First-principles data

| Compound | Symmetry | measured | Method | Remark | Formation energy [eV/atom] |
|---|---|---|---|---|---|
| yttrium tantalate (YTaO₄) | P2₁/c, no. 14 | YTaO4 (M' monoclinic, P2/c): formation enthalpy = -2067 kJ/mol (powder, 298 K, oxide melt solution calorimetry with literature oxide enthalpies) | RPBE | doubtful: it includes the strain energy of another functional's geometry | -3.04 |